Simulation summary

Q: What does HSE06 give for alpha′-Ga2S3 (space group #9) (P = 8 GPa)?
A: The theoretical smallest direct gap is 3.286 eV.
In experiments on Ga2S3 (monoclinic, Cc) at ambient pressure, the band gap is 3.05 eV (single crystal, 300 K, thermoreflectance).

Task: estimate the PBEsol result for monoclinic SnInIBr2 (space group #12) (remark: doubtful).
Answer: static permittivity 25.9

Q: What does PBEsol give for orthorhombic Au8MnTi3 (space group #71) (remark: doubtful: it relaxed to a cell whose proportions differ from the given one's by over 8%)?
A: The volume is 16.4 Å³ per atom.

Task: estimate the r2SCAN result for monoclinic ZrRb2Cl2Br4 (space group #12) (fixed Rb2TiCl2Br4 cell).
Answer: lowest optical phonon at the zone centre (negative if imaginary) 18.57 cm⁻¹, mean electronic relative permittivity 3.321 and long-wavelength refractive index (mean over directions) 1.823